DFT results

Hg2 Mg2 Te5 Zn1 (space group #119), +2% biaxial strain parallel to (001)
functional: DFT-PBEsol
electron band mass: 0.06 m₀

ordered CdSe$_{0.5}$Te$_{0.5}$ (space group #156), sheared by +1.5% between the [0001] and [11$\bar{2}$0] axes
functional: DFT-PBEsol
theoretical smallest valence-to-conduction band gap at the same k-point: 0.153 eV

B1 Co1 (space group #62), sheared by +4.5% between the [100] and [010] axes
functional: PBEsol+DMFT
largest long-lived d-shell local moment in the paramagnetic state: 0.006 Bohr magnetons
largest instantaneous d-shell moment m$_{inst}$: 1.404 Bohr magnetons
QP mass enhancement: 1.287

Al2 La3 O9 Ti1 (space group #164)
functional: DFT-PBEsol
heat of formation: -3.38 eV per atom

B3 C1 Zr4 (space group #221)
functional: DFT (r2SCAN)
reflectance (589 nm): 48.43 %
k at 193 nm: 2.117

NiWO4 (space group P2/c), at 8 GPa
functional: sX-LDA
theoretical VBM–CBM gap: 4.00 eV
observed: NiWO4 (P2/c): optical gap 3.0 eV (from a Tauc plot that assumes an indirect gap, at room temperature, by optical absorption, on a platelet of compacted powder)

Nb1 Te4 Ti2 (space group #12)
functional: PBEsol+DMFT
largest long-lived d-shell local moment in the paramagnetic state: 1.055 Bohr magnetons
largest instantaneous d-shell moment m$_{inst}$: 2.000 Bohr magnetons

Cu1 Fe1 Ta2 (space group #123)
functional: DFT (r2SCAN)
stiffness matrix element C12: 179.2 GPa
stiffness matrix element C13: 186.2 GPa
stiffness matrix element C33: 250.4 GPa
stiffness matrix element C44: 60.82 GPa
largest on-site spin moment: 1.693 Bohr magnetons
ν$_{VRH}$: 0.386